MgZnRh4O8 (F-43m) by HSE06 (remark: doubtful: it includes the strain energy of another functional's geometry) => E$_{mix}$ (ref. ZnRh$_{2}$O$_{4}$ and MgRh$_{2}$O$_{4}$, both Fd$\bar{3}$m) -0.838 meV/atom
CeZnSbO (P4/nmm, #129), (1 0 0) surface, 4.1 Å slab by PBEsol => E$_{vac}$ − E$_{F}$ 3.58 eV
Ta$_{2}$PdS$_{6}$ (C2/m, #12) by PBE+D3(BJ) => density of states N(E) averaged over approximately E$_{F}$ ± 0.2 eV 0.144 states/eV per atom
Ga$_{2}$AsSb (Pmc2$_{1}$, #26) by MACE-MPA-0+D3(BJ) (machine-learned potential) => elastic Debye temperature θ$_{D}$ 267.3 K
orthorhombic MgSiN$_{2}$, substitutional gallium impurity at the silicon site, 1 out of 8 by RPBE (remark: doubtful: it includes the strain energy of another functional's geometry) => substitution energy 3.95 eV
NiAs-type CrTe, (10$\bar{1}$0) surface, 3.5 Å slab by PBEsol => E$_{vac}$ − E$_{F}$ 4.52 eV
LaLuO3 (P21/m) by PBE => formation energy from the elements -3.38 eV/atom
diamond-cubic Ge (Fd$\bar{3}$m, #227), (1 1 1) surface, H-passivated thin film, t = 13.3 Å by PBEsol => electron affinity 4.21 eV
Cu$_{2}$Sb (P4/nmm, #129) by r2SCAN => density of states N(E) averaged over approximately E$_{F}$ ± 0.4 eV 0.265 states/eV per atom
Zr$_{2}$NbN$_{3}$ (P$\bar{3}$m1, #164) by PBE => density of states N(E) averaged over approximately E$_{F}$ ± 0.4 eV 0.359 states/eV per atom
Mg2SnSiO6 (R3) by PBEsol => G$_{Hill}$ 96.82 GPa, Young's modulus (Voigt–Reuss–Hill average) 243.6 GPa, highest Γ-point phonon frequency of the simulation cell 692.2 cm^-1, E$_{mix}$ (ref. MgSiO$_{3}$ and MgSnO$_{3}$, both R$\bar{3}$) 32.40 meV/atom, ν$_{H}$ 0.258, polycrystalline longitudinal sound velocity 7.833 km s⁻¹
Fe$_{3}$Sn (P6$_{3}$/mmc, #194) by PBEsol => length of lattice vector a 5.352 Å, unit-cell edge length c 4.253 Å, density 9.010 g/cm3, mean distance to the closest neighbouring atom 2.499 Å, minimum atomic pair distance r$_{min}$ 2.439 Å [lab value: a = 5.463, c = 4.355 Å (powder X-ray diffraction)]
NaZnAs (P4/nmm, #129) by PBE => calculated widest gap in the density of states around E$_{F}$ 0.493 eV, calculated energy separation between the highest filled and lowest empty states 0.493 eV
zincite (ZnO) by MACE-MPA-0+D3(BJ) (machine-learned potential) => formation energy from the elements -1.57 eV/atom [lab value: formation enthalpy = -350.46 kJ/mol (single crystal, 298.15 K, calorimetry)]
Pd$_{2}$SiGe (Pmc2$_{1}$, #26), (0 1 0) surface, 18.5 Å slab by PET-OMat-S (machine-learned potential) => E$_{surf}$ 1.28 J m-2
W2Mo5 (C2/m), (001) surface, 10.3 Å film by PBE (remark: doubtful: it includes the strain energy of another functional's geometry) => E$_{surf}$ 3.35 J m-2
VMn (Pm$\bar{3}$m, #221), (1 1 0) surface, 8.1 Å slab by PBEsol (remark: doubtful: it includes the strain energy of another functional's geometry) => E$_{surf}$ 3.44 J m-2
HfZrSi$_{2}$ (P2$_{1}$/m, #11), (0 1 0) surface, 5.7 Å slab by PBE => E$_{vac}$ − E$_{F}$ 3.76 eV
WRuO$_{4}$ (Cmmm, #65), (1 0 0) surface, 6.8 Å slab by PW91 (remark: doubtful: it includes the strain energy of another functional's geometry) => E$_{surf}$ 1.09 J m-2
Sb4Se3Te3 (C2/m), sheet, 1 layer by HSE06 => electron affinity 4.46 eV
AuCuSn$_{2}$ (P$\bar{3}$m1, #164), (10$\bar{1}$0) surface, 11.2 Å slab by PET-MAD-S 1.6 (machine-learned potential) => E$_{surf}$ 0.80 J m-2
2H-SiC (P6$_{3}$mc, #186), (11$\bar{2}$0) surface, H-passivated thin film, t = 7.7 Å by WC => electron affinity 2.18 eV
TiNbCN (P4/mmm, #123) by PET-OMat-S (machine-learned potential) => formation energy from the elements -1.07 eV/atom
Hf$_{2}$Zr$_{2}$TiAlN$_{6}$ (C2, #5) by PBEsol => mean Ti–neighbor distance (6 nearest neighbors) 2.222 Å, mean Al–neighbor distance (6 nearest neighbors) 2.095 Å
alpha-quartz SiO$_{2}$ (P3$_{2}$21, #154), (0001) surface, 5.5 Å slab by r2SCAN => mean distance to the closest neighbouring atom 1.567 Å, vertical distance between the film's topmost and bottommost nuclei 4.513 Å, minimum atomic pair distance r$_{min}$ 1.514 Å
CdZn$_{4}$SSe$_{4}$ (Imm2, #44), (1 0 0) surface, 4.0 Å slab by RPBE => electron affinity 2.98 eV
TlBiSeTe (R3m), (11-20) surface, 4.4 Å film by PBEsol => electron affinity 3.57 eV
HgTe (F-43m) by r2SCAN => V/N 35.5 Å3/atom [lab value: volume = 33.50 Å³/atom (diffraction)]
Ag$_{4}$SO (P$\bar{4}$3m, #215) by MACE-MPA-0 (machine-learned potential) => G$_{Hill}$ 5.19 GPa, Young's modulus (Voigt–Reuss–Hill average) 15.10 GPa, elastic stiffness constant C$_{11}$ 58.86 GPa, elastic stiffness constant C$_{12}$ 51.76 GPa, elastic stiffness constant C$_{44}$ 6.70 GPa, ν$_{H}$ 0.454
CaAl$_{2}$SnO$_{6}$ (R$\bar{3}$, #148) by PBEsol => formation energy from the elements -2.71 eV/atom
InGa$_{3}$N$_{2}$As$_{2}$ (Pm, #6) by SevenNet-l3i5 (machine-learned potential) => polycrystalline longitudinal sound velocity 4.335 km s⁻¹, polycrystalline shear wave velocity 2.202 km s⁻¹, elastic Debye temperature θ$_{D}$ 279.4 K
TiNbB$_{4}$ (P6/mmm, #191), substitutional chlorine impurity at the boron site, 1 out of 16 by PBEsol => length of lattice vector a 3.121 Å, unit-cell edge length c 6.626 Å, mean distance between the dopant and its 3 nearest neighbours 2.155 Å, relative change in volume per atom 6.777 %